compound	space group	case	lab value	theory	remark	result
InGa2AlP4	Aem2	-	-	DFT-PBE	-	mean In–neighbor distance (4 nearest neighbors) 2.553 angstrom
Mg6CdHgF16	C2/m	-	-	DFT-r2SCAN	-	ΔE_mix vs. P2/m Mg3CdF8 and P2/m Mg3HgF8 0.925 meV per atom
monoclinic Y3ScSi6N8O6	Cm	-	-	DFT-PBEsol	-	ρ 4.147 g/cm³; average nearest-neighbor distance 1.783 angstrom; unit-cell parameter a 10.63 angstrom; b 10.71 angstrom; unit-cell parameter c 4.843 angstrom; conventional-cell β 90.57 deg
(001) monoclinic GeSiO4 surface	P21	21.1-Å-thick slab	-	vdW-DF-C09	-	ionization potential (IP) 7.97 eV
monoclinic In5GaBAlP8	Pm	-	-	optB88-vdW	doubtful: it includes the strain energy of another functional's geometry	ΔE_mix vs. Pm In5Ga2AlP8 and Pm In5B2AlP8 2.138 meV per atom
trigonal Ga3AlN2As2	P3m1	neutral As self-interstitial (As_i), simulation box of 32 atoms	-	vdW-DF-C09	-	electronic density of states near the Fermi level (within about 0.4 eV) 0.174 states/eV per atom
(11-20) rhombohedral CdHgS2 surface	R3m	4.1-Å-thick slab	-	DFT-PBEsol	-	theoretical Eg (direct) 1.572 eV
YNbO4	P21	neutral O vacancy (next to 2 Nb, 4 O and 2 Y), 24-atom cell	-	DFT (LDA)	-	average displacement of first-nearest-neighbor atoms away from the defect site -0.053 angstrom; greatest distance moved by any host atom 0.202 angstrom
tetragonal CaCrF4	I4/mcm	neutral F-site vacancy (VF), simulation box of 24 atoms	-	BLYP	-	total spin magnetic moment of the cell 17 μB; maximum spin magnetic moment on a single atom 3.254 μB
Ga3Te2Se	Cm	-	-	PET-OMat-S+D3(BJ) (machine-learned potential)	-	shear modulus (VRH average) 14.22 GPa; Hill Young's modulus EH 35.41 GPa
rhombohedral Mg2CdZnS4	R3m	Sb incorporated on the S sublattice (SbS) (next to 1 Mg and 3 Zn), 1 out of 16	-	DFT-PBEsol	doubtful: the moment doesn't fit the electron count, so bands are partly filled on this k-mesh	total spin magnetic moment of the cell 0.562 μB; maximum spin magnetic moment on a single atom 0.133 μB
WMoS2Se2	-	Bi incorporated on the Se sublattice (BiSe) (next to 1 Mo and 2 W) in a sheet, 1 out of 12	-	DFT-PBE	doubtful	E_vac − E_CBM 5.58 eV
tetragonal RhCuAl4	I422	neutral antisite Al on the Cu sublattice (AlCu), simulation box of 24 atoms	-	PW91	-	electronic density of states near the Fermi level (within about 0.4 eV) 0.423 states/eV per atom
KAlMo2O8	P-3m1	(10-10) surface, 9.7 Å film	-	DFT-PBE	-	ionization potential (IP) 6.33 eV
sulphohalite (Na6S2O8FCl)	-	neutral antisite Cl on the S sublattice (ClS), 36-atom supercell, elemental reference states	-	PET-OMat-S (machine-learned potential)	-	defect formation energy 8.05 eV
HfTaSi	Pnma	-	-	DFT-PBEsol	-	unit-cell parameter a 6.915 angstrom; b 3.571 angstrom; unit-cell parameter c 8.363 angstrom
trigonal HfSeS	P3m1	sheet, 3-layer	-	DFT-PBE	-	theoretical electronic band gap 0.64 eV
trigonal tin monophosphide (SnP)	P-3m1	(11-20)-oriented surface, 8.3-Å-thick slab	-	DFT-PBE	-	E_vac − E_CBM 4.53 eV
monoclinic CsRbRe2N4F4	C2	-	-	DFT-PBEsol	doubtful	conduction-band effective mass 0.48 m_e
tetragonal Pb2TiNbO6	P4/mmm	neutral O-site vacancy (VO) (next to 2 Nb), 30-atom supercell, elemental reference states	-	DFT-PBEsol	-	defect formation energy 5.28 eV
(0001) β-silicon nitride surface	P63/m	7.3-Å-thick slab	-	DFT-PBE	-	ionization potential (IP) 5.77 eV
Pd2SeO	Fmmm	-	-	DFT (LDA)	-	mean atomic volume 15.9 Å3/atom
NbW3Te4Se4	-	sheet	-	DFT-r2SCAN	-	electronic density of states near the Fermi level (within about 0.4 eV) 0.527 states/eV per atom
(11-20) trigonal Ge3Si surface	P3m1	5.9-Å-thick slab passivated with hydrogen	-	MS2	doubtful: it includes the strain energy of another functional's geometry	surface energy referenced to the bulk and molecular H2 0.209 J/m^2
(11-20) wurtzite cadmium(II) sulfide surface	P63mc	4.2-Å-thick slab	-	DFT-PBE	-	average nearest-neighbor distance 2.482 angstrom; vertical distance between the film's topmost and bottommost nuclei 2.422 angstrom; smallest interatomic separation 2.482 angstrom
La4Se3O4	Amm2	neutral La vacancy (site 1 of 3), 33-atom cell	undoped La4Se3O4 (Amm2): band gap = 1.89 eV (diffuse reflectance)	optB86b-vdW	-	theoretical widest DOS gap near the Fermi level EF 1.115 eV; theoretical highest occupied to lowest unoccupied eigenvalue gap 0.000 eV
4H-gold	P63/mmc	-	Au (Fm-3m): volume = 16.96 Å³/atom (diffraction)	EAM (force field)	-	mean atomic volume 17.0 Å3/atom
trigonal K2NaCl3	P-3m1	neutral K self-interstitial (K_i), -1.2% equibiaxial strain in (0001) ∥ cubic {111}, supercell size: 24 atoms	-	PBE+D3(BJ)	-	theoretical widest DOS gap near the Fermi level EF 4.959 eV; theoretical highest occupied to lowest unoccupied eigenvalue gap 0.000 eV
Li2AgPb	-	(110) film, thickness: approx. 9 Å	-	DFT-PBEsol	-	unit-cell parameter a 4.687 angstrom; b 6.628 angstrom; average nearest-neighbor distance 2.761 angstrom; thickness d from the bottommost to the topmost atom 7.772 angstrom
CaB6	Pm-3m	-	formation enthalpy = -28.6 kcal/mol, or -0.177 eV/atom (298 K)	DFT-r2SCAN	-	ΔHf -0.48 eV atom⁻¹
trigonal Hf2SSeTe2	P3m1	neutral S-site vacancy (VS), simulation box of 24 atoms	-	rev-vdW-DF2	-	electronic density of states near the Fermi level (within about 0.4 eV) 0.368 states/eV per atom
orthorhombic PtCuSn2	Pnnm	-	-	PET-OMat-S (machine-learned potential)	-	mean atomic volume 20.0 Å3/atom